HSE06 predicts that Ga2AlP3 in Pmm2 has a calculated direct band gap of 2.285 eV. r²SCAN predicts that magnesium metastannate in #63 has a lowest optical phonon frequency at Γ (imaginary shown as negative) of -80.24 cm-1, a mean high-frequency relative permittivity of 3.800 and a long-wavelength refractive index n$_∞$ averaged over polarisation directions of 1.950. PBEsol predicts that Ag$_2$LaCd in #166 has a mean atomic volume of 22.8 Å^3/atom. M11 predicts that ordered Cd$_{0.5}$Hg$_{0.25}$Zn$_{0.25}$Te in #8 has a calculated direct band gap of 5.336 eV. PBEsol gives orthorhombic nickel germanide (uniaxial strain ∥ [010]: -1.5%) an intrinsic resistivity at 300 K of 10.6 μΩ-cm. When NiGe (Pnma) is measured, the resistivity is 22 μΩ cm (film, 295 K). HSE06 predicts that fergusonite yttrium tantalate in #15 (1.5 GPa) has a lattice constant a of 6.948 angstrom, a unit cell dimension b of 10.91 angstrom, a cell length c of 5.038 angstrom, a mass density of 7.633 g/cm^3, an avg. NN distance r$_{NN}$ of 1.955 angstrom and a distance from oxygen to the closest atom in its first coordination shell of 1.857 angstrom. In experiments on YTaO4 (C2/c), b = 10.922 Å (powder X-ray diffraction, on the paper's own axes). In experiments on YTaO4 (phase not stated) at ambient pressure, the density is 7.5 g/cm³ (Nb-activated phosphor). LDA gives rock-salt CaO in Fm-3m (-1.5% uniaxial strain along [110]) an energy difference ΔE with respect to the unstrained lattice of 2.023 meV per atom and a stress along the uniaxial loading direction (positive for tension) of -3.247 GPa. MACE-MPA-0 (machine-learned potential) predicts that RhRuTiGe in #216 (at the lattice parameters of MnRuRhGe) (remark: without LO-TO splitting) has a highest phonon wavenumber at q = 0 (without LO–TO splitting) of 228 cm-1. HSE06 predicts that Hf$_2$SiN in #194 (remark: without LO-TO splitting) has a highest phonon wavenumber at q = 0 (without LO–TO splitting) of 535 cm-1. LDA predicts that ordered Ga$_2$S$_2$Te$_{0.5}$Se$_{0.5}$ in #44 has an aggregate shear-wave velocity V$_S$ of 2.199 km s⁻¹ and a Debye characteristic temperature from elastic data of 251.0 K. PBEsol predicts that BaZn$_2$GeGa in #107 has a B$_0$ of 59 GPa. BLYP predicts that SrNi2Cu3 in P6/mmm (on the lattice of SrNi2Zn3) has a total magnetic moment per atom of 0.00 Bohr magnetons per atom.